Computed values

- monoclinic TeCl4 (tellurium tetrachloride) (space group C2/c): B3LYP (remark: it relaxed far from the starting structure) calculated electronic band gap 4.6 eV
- orthorhombic Bi2I4O13 (space group P2_12_12_1): DFT-r2SCAN calculated minimum direct energy gap 3.62 eV
- monoclinic BeAl6O10 (beryllium hexaaluminate) (space group P2_1/c): PBE+D3 a-axis length 8.953 Å, unit-cell parameter b 13.870 Å, lattice parameter c 9.586 Å, beta 90.03 °
- colquiriite LiCAF: revPBE+D3 formation energy per atom -3.5 eV per atom
- wurtzstannite copper cadmium germanium sulfide, on the r2SCAN structure: DD-RSH-CAM with spin-orbit coupling calculated electronic band gap 2.2 eV [expt.: band gap 2.05 eV (orthorhombic)]
- monoclinic CaAl4O7 (calcium dialuminate) (space group C2/c): MACE-MPA-0 (a learned potential that was trained on PBE), at its own relaxed structure and not DFT's mean atomic volume 13 A^3/atom [expt.: volume 12.32 Å³/atom (diffraction)]
- RbBO2 (space group R-3c): r2SCAN+D4 a-axis length 13.168 Å, lattice parameter c 7.622 Å [expt.: a = 13.21, c = 7.78 Å]
- hexagonal cerium(III) oxide: PBE+D3 mean atomic volume 15 A^3/atom [expt.: Ce2O3 (P321): volume 15.80 Å³/atom (diffraction)]
- β-iron selenide (space group P4/nmm): B3LYP calculated electronic band gap 2.0 eV
- monoclinic Hg3Se4Tl2 (space group C2/c): DFT-PBEsol formation energy per atom -0.2 eV per atom
- B27 iron monoboride: revPBE+D3 Fe spin moment 1.17 Bohr magnetons [expt.: ordered moment 1.1 μB (for Fe, 4 K, magnetisation)]
- tetragonal LuNi2B2C (lutetium nickel borocarbide) (space group I4/mmm): PET-MAD, Reuss's bound at 300 K, on a structure that the potential relaxed and DFT didn't bulk elastic modulus 166 GPa
- orthorhombic indium vanadate: revPBE+D3 polycrystalline shear modulus G 41.1 GPa, isotropic modulus of elasticity E 105 GPa, isotropic Poisson's ratio 0.274, C11 195 GPa, C12 59.8 GPa, C13 68.0 GPa
- CsCl-type cesium bromide (space group Pm-3m): optB88-vdW mean atomic volume 39 A^3/atom
- orthorhombic germanium monosulfide (space group Pnma): PBE0 (remark: of the electrons alone, at long wavelengths) n 2.97, Δn 0.179 [expt.: refractive index 3.5 (single crystal, 298 K, zero-frequency limit, electronic part only)]
- cubic BiGdPd (space group F-43m): r2SCAN0 bulk elastic modulus 89 GPa
- α-AlCe3: vdW-DF2 Ce spin moment 0.97 Bohr magnetons
- CsCl-type OsTi: DFT (LDA) mean atomic volume 14 A^3/atom [expt.: volume 14.47 Å³/atom (diffraction)]
- half-Heusler HfPdSn (space group F-43m): vdW-DF3-opt2 formation energy per atom -0.7 eV per atom
- hexagonal SrFe12O19 (strontium hexaferrite) (space group P6_3/mmc): DFT-HSE06 a-axis length 5.879 Å, lattice parameter c 23.030 Å [expt.: a = 5.864, c = 23.03 Å (M-type hexagonal ferrite)]
- CdI2-type titanium ditelluride: DFT-PBEsol mean atomic volume 25 A^3/atom [expt.: volume 26.76 Å³/atom (diffraction)]
- cubic Li2O (lithium oxide) (space group Fm-3m): DFT-PBEsol formation energy per atom -1.9 eV per atom [expt.: formation enthalpy -598 kJ/mol (298 K, Kubaschewski thermochemical tables)]
- rock-salt cesium fluoride (space group Fm-3m): revPBE+D3 bulk elastic modulus 19 GPa [expt.: bulk modulus 25 GPa]
- orthorhombic palladium disulfide (space group Pbca): DFT-HSE06 formation energy per atom -0.4 eV per atom [expt.: formation enthalpy -81 kJ/mol (298 K, thermochemical tables)]